We ran HSE06 on CsSrCO3F (No. 187) (under biaxial strain of -3% in the (11-20) plane) and found that its unit-cell edge length a is 5.310 Å, its unit-cell parameter c is 4.807 Å, its ρ_calc is 4.127 g/cm3, its mean NN distance is 1.842 Å, its minimum distance from Sr to its nearest neighbors is 2.403 Å and its maximum distance from Sr to its first-shell neighbors is 2.774 Å. We ran PBEsol on triclinic CaGe2O5 (P = 12 GPa) and found that its V/N is 10.6 Å³ per atom. In the lab, CaGe2O5 (P-1) at ambient pressure shows a volume of 11.35 Å³/atom (diffraction). We ran PET-OMat-S (machine-learned potential) on MnCo3Ga4 (P4/mmm) and found that its heat of formation is -0.23 eV atom⁻¹. When bismuth ferrite (BiFeO3) (No. 99) (under uniaxial strain of +3% in the [100] direction) is calculated with optB88-vdW, the largest single-site spin moment (m_max) is 3.683 μB. Experiment gives unstrained BiFeO3 (perovskite, R3c) an ordered moment of 3.7 μB (for Fe, neutron diffraction). When Ag7Cu (No. 166) is calculated with MEAM (force field), the G_VRH is 35.40 GPa, the VRH Young's modulus is 96.25 GPa, the elastic tensor component C11 is 171.3 GPa, the elastic tensor component C12 is 88.47 GPa, the elastic tensor component C13 is 79.54 GPa and the elastic tensor component C33 is 188.8 GPa. We ran HSE06 on beta-ditantalum nitride (under biaxial strain of -1.5% in the (0001) plane) and found that its V/N is 13.0 Å³ per atom. We ran MACE-MPA-0 (machine-learned potential) on Hf2ZrGeO8 (No. 65) and found that its G_VRH is 96.29 GPa, its VRH Young's modulus is 247.8 GPa, its Poisson's ratio νH in the Hill approximation is 0.287, its longitudinal sound velocity vl (polycrystalline) is 6.586 km s⁻¹, its shear sound speed (polycrystalline) is 3.602 km s⁻¹ and its Debye temperature ΘD from the average sound velocity is 520.9 K. When GeSi6C (No. 38) is calculated with HSE06 (remark: doubtful: it includes the strain energy of another functional's geometry), the heat of formation is 0.25 eV atom⁻¹.